{"compound": "MgCdGe2P4", "space_group": "I-4", "system": "+2.4% biaxial strain in the (001) plane", "method": "HSE06@PBE", "calculated electronic band gap [eV]": 1.88}
{"compound": "ScInAl₂As₄", "space_group": "P3m1", "system": "+1.5% biaxial strain in the (0001) plane", "method": "LDA", "calculated electronic band gap [eV]": 0.70}
{"compound": "CoCl₂", "system": "freestanding sheet", "method": "PBE+U", "calculated electronic band gap [eV]": 2.62}
{"compound": "CuSn₂ZnO₄", "space_group": "Imm2", "system": "at 3 GPa", "method": "r²SCAN+rVV10", "calculated electronic band gap [eV]": 0.00}
{"compound": "KLaTi₂O₆", "space_group": "Amm2", "method": "HSE06", "calculated electronic band gap [eV]": 3.56}
{"compound": "KCaI₃", "space_group": "P4/mbm", "system": "on the lattice of KSrI3", "method": "r²SCAN", "calculated electronic band gap [eV]": 4.11}
{"compound": "ZrGeO₄", "space_group": "I-4m2", "system": "+3% biaxial strain in the (110) plane", "method": "HSEsol", "calculated electronic band gap [eV]": 4.63}
{"compound": "Ge₂SiN₄", "space_group": "Cc", "system": "at 8 GPa", "method": "HSE06@PBE", "calculated electronic band gap [eV]": 4.52}
{"compound": "CoCO3", "space_group": "R-3c", "method": "PBE", "remark": "doubtful", "calculated electronic band gap [eV]": 0.34}
{"compound": "Ba2MgBr6", "space_group": "P-3m1", "method": "PBEsol", "calculated electronic band gap [eV]": 2.60}
{"compound": "ordered InSb₀.₂₅As₀.₇₅", "space_group": "P3m1", "system": "+0.8% biaxial strain in the (0001) plane", "method": "PBEsol", "calculated electronic band gap [eV]": 0.00}
{"compound": "ordered Ge₀.₂₅Si₀.₇₅O₂", "space_group": "C2/m", "method": "PBE+D3(BJ)", "calculated electronic band gap [eV]": 3.92}
{"compound": "WSbO5", "space_group": "Pnma", "method": "r²SCAN", "calculated electronic band gap [eV]": 0.00}
{"compound": "WSeTe", "system": "freestanding sheet", "method": "PBEsol", "calculated electronic band gap [eV]": 1.42}
{"compound": "BN", "system": "freestanding sheet", "method": "RPBE", "calculated electronic band gap [eV]": 4.55}
{"compound": "ZnAl2Se4", "space_group": "I-4", "method": "LDA", "calculated electronic band gap [eV]": 1.92, "measured": "band gap = 3.52 eV (13 K, optical energy gap)"}